ScZnGaO4 (space group Imma) by r2SCAN meta-GGA (remark: without LO-TO splitting) -> highest zone-center phonon frequency 671 cm⁻¹
GaAl2As3 (space group Immm) by r2SCAN meta-GGA -> volume 18.5 Å³ per atom
ordered Mg<sub>0.2</sub>Hg<sub>0.4</sub>Zn<sub>0.4</sub>Se (space group No. 119) by HSE06 hybrid DFT -> computed band gap 1.34 eV
Mg<sub>6</sub>Au<sub>2</sub>Pd (space group No. 164) by MACE-MPA-0 (machine-learned potential) -> lowest optical phonon at the zone centre (negative if imaginary) 34.68 cm⁻¹
ordered ZnS<sub>0.4</sub>Se<sub>0.2</sub>Te<sub>0.4</sub> (space group No. 8), +1% equibiaxial strain in (001) by Stillinger-Weber (force field) -> lowest optical phonon at the zone centre (negative if imaginary) 76.25 cm⁻¹
Hf<sub>4</sub>GaPbAs<sub>6</sub> (space group No. 121) by DFT (PBEsol) -> volume 19.2 Å³ per atom
Ga<sub>2</sub>AlPSb<sub>2</sub> (space group No. 156), +2% (10-10) biaxial strain, out-of-plane dimension fixed by DFT (PBEsol) (remark: without LO-TO splitting) -> highest zone-center phonon frequency 326 cm⁻¹
CrAg<sub>5</sub> (space group No. 65) by DFT (PBEsol) -> formation energy 0.21 eV per atom
Sc6Sn2N (space group Fm-3m) by HSE12 (remark: without LO-TO splitting) -> highest zone-center phonon frequency 444 cm⁻¹
La<sub>2</sub>Cd<sub>4</sub>Zn<sub>2</sub>GaSn (space group No. 21) by r2SCAN meta-GGA -> lowest optical phonon at the zone centre (negative if imaginary) -30.33 cm⁻¹
BaAuSi (space group No. 51) by DFT (PBEsol) (remark: without LO-TO splitting) -> highest zone-center phonon frequency 400 cm⁻¹
AgHg2I5 (space group P1) by rev-vdW-DF2 -> volume 40.1 Å³ per atom
Rb2NaInI4 (space group P2/m) by SCAN+rVV10 -> formation energy -1.48 eV per atom
BaSrAsI (space group No. 160), +1.6% (11-20) biaxial strain, out-of-plane dimension fixed by MACE-MPA-0 (machine-learned potential) -> energy relative to the unstrained cell 2.755 meV/atom, mean in-plane stress, positive in tension 0.625 GPa
IrIn<sub>6</sub> (space group No. 123) by MACE-MPA-0 (machine-learned potential) (remark: without LO-TO splitting) -> highest zone-center phonon frequency 145 cm⁻¹
orthorhombic copper germanium selenide, +0.5% equibiaxial strain in (010) by HSE12s (remark: doubtful) -> computed smallest direct gap 0.302 eV [lab value: unstrained Cu2GeSe3 (Imm2): band gap 0.78 eV]
Ta2WMoC2 (space group Pm) by PBEsol+DMFT -> largest lasting moment of a d shell in the paramagnet 0.076 μB, largest instantaneous moment of a d shell 1.747 μB, mass enhancement of the quasiparticles 1.036
ordered Mg<sub>0.2</sub>Zn<sub>0.8</sub>Se<sub>0.8</sub>Te<sub>0.2</sub> (space group No. 44) by PET-MAD-S 1.6 (machine-learned potential) (remark: without LO-TO splitting) -> highest zone-center phonon frequency 329 cm⁻¹
LiCaP (space group P-62m) by DFT (PBEsol) (remark: without LO-TO splitting) -> highest zone-center phonon frequency 398 cm⁻¹
CaMg<sub>3</sub>Ge<sub>8</sub> (space group No. 166) by r2SCAN meta-GGA -> volume 21.6 Å³ per atom
Ag2CuAsTe4 (space group I-4) by DFT (PBEsol) -> lowest optical phonon at the zone centre (negative if imaginary) 28.51 cm⁻¹
Mg<sub>3</sub>GaN<sub>3</sub> (space group No. 123) by SevenNet-0 (machine-learned potential) (remark: without LO-TO splitting) -> highest zone-center phonon frequency 715 cm⁻¹
Cr<sub>8</sub>N (space group No. 225) by optB86b-vdW (remark: doubtful: it includes the strain energy of another functional's geometry) -> formation energy 0.09 eV per atom
ordered TiSi<sub>0.75</sub>Ge<sub>0.25</sub>S (space group No. 121) by DFT (PBEsol) -> density 4.507 g/cm³, mean distance to the nearest neighbour 2.496 Å, lattice constant a 4.822 Å, lattice constant c 15.10 Å, mean distance from the S site to its 4 nearest neighbours 2.546 Å